DFT results

formula; space group; functional; calculated band gap [eV]; observed
rhombohedral AsK2; R-3m, no. 166; HSE06 with spin-orbit coupling; 0.4; -
orthorhombic CuF4K; Cmcm, no. 63; r2SCAN; 1.2; -
triclinic CsSe6Sn2Tl; P1, no. 1; HSEsol; 1.8; -
orthorhombic B2MgNi2O6; Pnnm, no. 58; r2SCAN+U; 4.0; -
beta-O2Sb; -; HSE06; 3.5; O2Sb (Pna21): band gap 3.26 eV (powder, UV-vis absorption at room temperature)
monoclinic Au4Te3Tl3; P21/m, no. 11; r2SCAN+rVV10; 0.0; -
orthorhombic BaO4Y2; Cmcm, no. 63; HSE06; 4.4; -
monoclinic SiU2; C2/m, no. 12; PBE; 0.0; -
tetragonal AsCsHgS4; I-4, no. 82; HSE06; 2.9; -
orthorhombic NaO5PV; Cmme, no. 67; r2SCAN; 2.0; -
triclinic B2GaLi3O6; P-1, no. 2; HSE06; 6.2; -
rhombohedral F6NaP; R-3, no. 148; r2SCAN0; 11.7; -
tetragonal CaLi2N2; I4/mmm, no. 139; r2SCAN; 1.2; -
rhombohedral LiNi2Sb2V; R3m, no. 160; PBEsol; 0.2; -
cubic Cr3Mg4O13; P-43m, no. 215; r2SCAN+U; 3.0; -
monoclinic BiCl6Cs3; P21/c, no. 14; HSE06; 5.1; -
trigonal CuK2P; P3121, no. 152; HSE06; 1.3; -
monoclinic Cl10K3Rb7; Cm, no. 8; HSE06; 5.8; -
Al2F12Li3Na3 garnet; -; PBE0; 10.3; -
tetragonal MgRu2Si2; I4/mmm, no. 139; r2SCAN; 0.0; -
hexagonal AsCaNa; P-62m, no. 189; HSE06; 1.7; -
rhombohedral Cl6Mn2V; R-3, no. 148; PBE; 1.2; -
tetragonal CdIn2S4; I-4, no. 82; HSE06; 2.5; CdIn2S4 (thiospinel, Fd-3m): band gap 2.3 eV (powder, UV-vis/NIR diffuse reflectance)
tetragonal As3Be4K; P4/mmm, no. 123; HSE06; 1.0; -
orthorhombic Bi2MgSr2; Cmc21, no. 36; HSE06; 1.0; -
rhombohedral BaHg2O4Sr; R3m, no. 160; HSEsol; 4.0; -
monoclinic HfO8W2; C2/c, no. 15; r2SCANh; 4.8; -
Ni(SH)2; R-3; r2SCAN; 1.2; -
cubic CeSn3; Pm-3m, no. 221; r2SCAN; 0.0; band gap 0 eV (a metal, no gap)
orthorhombic FeO6RbTi2; Immm, no. 71; r2SCAN; 2.2; -
RaBr2; Fm-3m; r2SCAN+rVV10; 4.8; -
orthorhombic AcLuO3; Imma, no. 74; HSE06; 5.1; -